{"formula": "β-disodium disulfide", "sg": "No. 194", "xc": "BLYP", "average volume per atom [Å^3/atom]": 24, "observed": "Na2S2 (R-3m): volume = 26.23 Å³/atom (diffraction)"}
{"formula": "BaIn2O4", "sg": "No. 14", "xc": "DFT (LDA)", "average volume per atom [Å^3/atom]": 14, "observed": "volume = 14.68 Å³/atom (diffraction)"}
{"formula": "Re3B", "sg": "Cmcm", "xc": "HSEsol", "average volume per atom [Å^3/atom]": 12, "observed": "volume = 12.21 Å³/atom (diffraction)"}
{"formula": "kagome Fe3Sn2", "sg": "No. 166", "xc": "r²SCAN+D3", "v_L [km s⁻¹]": 4.33, "transverse sound velocity [km s⁻¹]": 2.44, "characteristic Debye temperature Θ [K]": 316}
{"formula": "cubic BaZrO3", "sg": "Pm-3m", "case": "on the r2SCAN structure", "xc": "G0W0@r²SCAN", "computed band gap E_g [eV]": 5.1, "observed": "band gap = 5.0 eV (perovskite, powder, optical spectroscopy)"}
{"formula": "wurtzite beryllia", "xc": "PET-MAD, harmonic, on a structure that the potential relaxed and DFT didn't", "remark": "without LO-TO splitting", "top zone-centre optical mode [cm^-1]": 892, "observed": "highest zone-centre phonon = 1097 cm⁻¹ (bromellite, Raman)"}
{"formula": "ZrAu2", "sg": "I4/mmm", "xc": "BEEF-vdW", "formation energy per atom [eV/atom]": -0.5}
{"formula": "half-Heusler zirconium nickel tin", "sg": "No. 216", "xc": "r²SCAN+D3", "elastic stiffness c33 [GPa]": 266, "elastic stiffness c44 [GPa]": 75.6, "elastic stiffness c66 [GPa]": 75.6}
{"formula": "InCl3", "sg": "C2/m", "xc": "DFT-r2SCAN", "cohesive energy [eV/atom]": 2.95, "observed": "cohesive energy = 2.92 eV per atom (heats of formation)"}
{"formula": "zirconium silicon sulfide (ZrSiS)", "sg": "No. 129", "xc": "optB86b-vdW", "remark": "without LO-TO splitting", "top zone-centre optical mode [cm^-1]": 345, "observed": "highest zone-centre phonon = 347 cm⁻¹ (tetragonal PbFCl-type, single crystal, 300 K, Raman spectroscopy)"}
{"formula": "fluorite calcium fluoride", "xc": "optB88-vdW", "rigidity modulus μ of the isotropic aggregate [GPa]": 41.4, "tensile modulus (isotropic) [GPa]": 107, "isotropic Poisson's ratio": 0.292, "elastic stiffness c11 [GPa]": 165, "elastic stiffness c12 [GPa]": 46.1, "elastic stiffness c13 [GPa]": 46.1, "observed": "shear modulus = 42.8 GPa (295.5 K, Hill average of single-crystal constants), Young's modulus = 98.5 GPa (polycrystal, 298 K, Irtran 3, hot-pressed), Poisson's ratio = 0.283 (298 K, adiabatic, Hill average of single-crystal elastic constants, ultrasonic), C11 = 164.2 GPa (298 K, adiabatic), C12 = 46 GPa (cubic, single crystal, 298 K)"}
{"formula": "double perovskite barium zinc tungstate", "xc": "B3LYP", "static dielectric constant ε_0": 48, "observed": "static permittivity = 28.1 (ceramic, at 8 GHz, sintered at 1340 C)"}
{"formula": "Rb3Sb2Br9", "sg": "No. 164", "xc": "vdW-DF2", "average volume per atom [Å^3/atom]": 39, "observed": "volume = 37.89 Å³/atom (diffraction)"}
{"formula": "C15 ErPt2", "xc": "PET-OMat (a learned potential that was trained on PBE), at its own relaxed structure and not DFT's", "formation energy per atom [eV/atom]": -1.1, "observed": "formation enthalpy = -323.3 kJ/mol (powder, direct synthesis calorimetry)"}
{"formula": "C15 NbCr2", "sg": "Fd-3m", "xc": "DFT-PBE", "m_spin(Nb) [μ_B]": 0.00, "m_spin(Cr) [μ_B]": 0.00}
{"formula": "Na2CdGe2S6", "sg": "No. 9", "xc": "revPBE", "remark": "it relaxed far from the starting structure", "computed minimum direct band gap [eV]": 2.30}